Simulation summary

AlBN2 (space group P-4m2), +4.5% biaxial strain in the (001) plane by DFT (PBEsol) -> K0 216 GPa
Na3As-type Li3P by DFT (PBEsol) -> K0 41 GPa; vs expt.: bulk modulus 30 GPa (hexagonal Na3As-type, powder, 300 K, XRD pressure-volume data)
AlBNP (space group P3m1) by DFT (PBEsol) -> K0 171 GPa
cesium potassium bromide (CsK3Br4) (space group Pm-3m) by DFT (PBEsol) -> K0 14 GPa